Computed values

WVN2 (P-6m2, hexagonal) by r²SCAN => Debye temperature from elastic constants 709.7 K
TiRhAl2 (P-6m2) by GGA-PBEsol => Debye temperature from elastic constants 490.9 K
Cu2RhPt (I4/mmm, tetragonal) by r²SCAN => Debye temperature from elastic constants 293.1 K
ordered AlP0.5Sb0.5 (P3m1, trigonal) by GGA-PBEsol => Debye temperature from elastic constants 355.7 K
Mo3Ni (Pm-3m, cubic) by GGA-PBEsol => Debye temperature from elastic constants 404.0 K
hexagonal close-packed osmium by GGA-PBEsol => Debye temperature from elastic constants 482.1 K [measured: Debye temperature 467 K (compiled low-temperature limit)]
AlB2-type ZrB2 (P6/mmm) by GGA-PBEsol => Debye temperature from elastic constants 942.1 K [measured: Debye temperature 585 K (calorimetric, low temperature, acoustic modes only convention, low-temperature heat capacity)]
LiGaS2 (I-42d) by GGA-PBEsol => Debye temperature from elastic constants 331.4 K
ordered Cs0.5K0.5F (P4/mmm, tetragonal) by GGA-PBEsol => Debye temperature from elastic constants 218.0 K
AgCuAl (P3m1, trigonal) by GGA-PBEsol => Debye temperature from elastic constants 312.0 K
anti-CdCl2-type Cs2O (R-3m), at 3 GPa by GGA-PBEsol => Debye temperature from elastic constants 148.3 K
HfWSi (P3m1, trigonal) by r²SCAN => Debye temperature from elastic constants 214.7 K
ZrMoSi2 (R-3m) by GGA-PBEsol => Debye temperature from elastic constants 352.2 K
TaMoN2 (P-6m2, hexagonal) by r²SCAN => Debye temperature from elastic constants 606.3 K
Mg3ScB8 (P6/mmm, hexagonal) by PET-OMAD-S (machine-learned potential) => Debye temperature from elastic constants 1052 K
NiAs-type PtSb (P63/mmc, hexagonal) by AM05 => Debye temperature from elastic constants 189.2 K
PtCuAl (P3m1) by r²SCAN => Debye temperature from elastic constants 313.3 K
YMg (R-3m, rhombohedral) by GGA-PBEsol => Debye temperature from elastic constants 274.1 K
TaRuCo2 (P4/mmm, tetragonal) by GGA-PBEsol => Debye temperature from elastic constants 467.5 K
K4CdSb2 (R-3m, rhombohedral) by LDA => Debye temperature from elastic constants 142.1 K
cadmium thiogallate (CdGa2S4), at 3 GPa by GGA-PBEsol => Debye temperature from elastic constants 287.7 K [measured: CdGa2S4 (phase not stated) at ambient pressure: Debye temperature 394 K (100 K, calorimetric, effective value from heat capacity at the stated temperature)]
PtAg (P4/mmm) by GGA-PBE => Debye temperature from elastic constants 218.8 K
CaMg2Bi2 (P-3m1), at 1 GPa by GGA-PBEsol => Debye temperature from elastic constants 223.6 K
Rb2IF (P4/mmm, tetragonal) by GGA-PBEsol => Debye temperature from elastic constants 141.1 K
ordered Si0.5Ge0.5 (P-3m1, trigonal), +3% biaxial strain in the (0001) plane by GGA-PBEsol => Debye temperature from elastic constants 423.2 K
TaRuNiAl (P4mm, tetragonal) by GGA-PBEsol => Debye temperature from elastic constants 342.4 K
Ir3Si (Pm-3m, cubic) by GGA-PBEsol => Debye temperature from elastic constants 398.3 K
Ga2NP (P3m1, trigonal) by GGA-PBEsol => Debye temperature from elastic constants 449.9 K
GeSi3 (P3m1) by GGA-PBEsol => Debye temperature from elastic constants 518.4 K
MoCoRhCu (I-4m2) by GGA-PBEsol => Debye temperature from elastic constants 425.7 K
L10 AuCu (P4/mmm, tetragonal), at 9 GPa by GGA-PBEsol => Debye temperature from elastic constants 240.3 K
AlBP2 (P-4m2) by LDA => Debye temperature from elastic constants 712.1 K